{"compound": "BaLa₂In₂S₇", "space_group": "#55", "system": "on the r2SCAN structure", "method": "LC-ωPBE", "theoretical min. direct gap [eV]": 6.96}
{"compound": "Cs₂Hg₆S₇", "space_group": "#102", "system": "on the r2SCAN+rVV10 structure", "method": "G0W0@HSE06", "theoretical min. direct gap [eV]": 1.95, "expt.": "band gap 1.63 eV (single crystal, direct, undoped)"}
{"compound": "TaCl₄ (tantalum tetrachloride)", "space_group": "#12", "method": "optB86b-vdW", "theoretical min. direct gap [eV]": 1.13}
{"compound": "Be3Al2Si6O18", "space_group": "P6/mcc", "method": "optB88-vdW", "theoretical min. direct gap [eV]": 5.27, "expt.": "band gap 8.9 eV (single crystal, 300 K, estimate from VUV reflection and luminescence excitation spectra)"}